First-principles data

| compound | space group | system | functional | result | observed |
|---|---|---|---|---|---|
| rock-salt TaC | Fm-3m | (110) surface, 9.5 Å film | vdW-DF-cx | work function Φ 3.95 eV | TaC (Fm-3m): work function = 4.38 eV |
| InGaAs2 | - | (100) thin film, about 12 Å thick ({11-20} on the underlying hexagonal axes), with N for the outermost As | PBE+D4 | electron affinity (EA) 4.27 eV | - |
| Sc3AlN4 | C2/m | neutral N vacancy (next to 2 Al and 4 Sc), 32-atom cell | r2SCAN+D3(BJ) | calculated max. energy gap near E_F 0.525 eV; calculated energy gap between occupied and unoccupied states 0.000 eV | - |
| NiPdGe2(100) | Pmn2_1, No. 31 | 5.3 Å film | DFT-PBEsol | work function Φ 4.44 eV | - |
| Zn4Te3Se | Amm2, No. 38 | - | DFT (LDA) | average volume per atom 25.5 Å³ per atom | - |
| CaFe2PAs | I4mm, No. 107 | neutral P-on-As antisite defect (P_As), 25-atom cell | DFT-PBEsol | avg. 1NN radial relaxation around the defect (+ outward, − inward) -0.037 angstrom; maximum host-atom displacement 0.038 angstrom | - |
| Pt2Si3 | P6_3/mmc, No. 194 | neutral Pt vacancy defect (v_Pt), 30-atom cell | DFT-PBEsol | average DOS within approximately ±0.4 eV of the Fermi level 0.258 states/eV per atom | - |
| WMoS4 | Cm, No. 8 | two-dimensional (2D) nanosheet, 1 layer | PET-OMat-S+D3(BJ) (machine-learned potential) | cleavage energy 0.50 J/m² | - |